DFT results

At the DFT-r2SCAN level, Cu4Ru4Ti5 (space group I4/mmm, No. 139) shows a spin polarization P of the electric current (P < 0 for minority spin) of 0.0 %, a minimum plasma energy ħω_p over all directions of 1.02 eV, a maximum plasma frequency over all directions of 3.71 eV, a resistivity–mean free path product of 21.0 10⁻¹⁶ Ω m², a best-axis ρλ product of 14.7 10⁻¹⁶ Ω m² and a ρ × λ (worst-case axis) of 155.6 10⁻¹⁶ Ω m².
According to DFT-r2SCAN, NaAlSi2O6 (space group P43212) has a V/N of 13.2 Å3/atom. Experimentally, NaAlSi2O6 (C2/c) has a volume of 10.03 Å³/atom (166 K, diffraction).
At the r2SCAN+rVV10 level, MgNaH3 (space group R-3c, No. 167) shows a V/N of 10.9 Å3/atom. Experiment gives MgNaH3 (Pnma) a volume of 11.39 Å³/atom (diffraction).
At the HSE06 with spin-orbit coupling where it matters level, BeLiSb (space group F-43m, No. 216) shows a conduction-band effective mass of 0.43 m_0.
At the r2SCAN+rVV10 level, Pd3Ca4H9 (space group Immm, No. 71) shows a net spin moment of 0.00 μB per atom.
According to r2SCAN+rVV10, InTlS2 (space group P6_3/mmc, No. 194) has a highest hole effective mass in any crystal direction of 2.12 m_0, an energy separation between the highest and second-highest valence bands at the VBM k-point of 0.98 eV, a minimum energy separation to the next conduction band for states near the CBM of 0.00 eV, a minimum splitting between the top two valence bands near the VBM of 0.36 eV and a limited density-of-states mass m_de for electrons of 1.26 m_0.
According to DFT-r2SCAN, Sn4PdLi (space group I4/mcm, No. 140) has a solar absorptance of a flat surface of 28 %, a localized surface plasmon resonance quality factor −ε_1/ε_2 at 250 nm of 1.00, a reflectance R at λ = 250 nm of 61 % and a visible light transmittance of a film 10 nm thick of 15 %.
At the DFT-r2SCAN level, Nb4C3 (space group Pm-3m) shows a net spin moment of 0.00 μB per atom.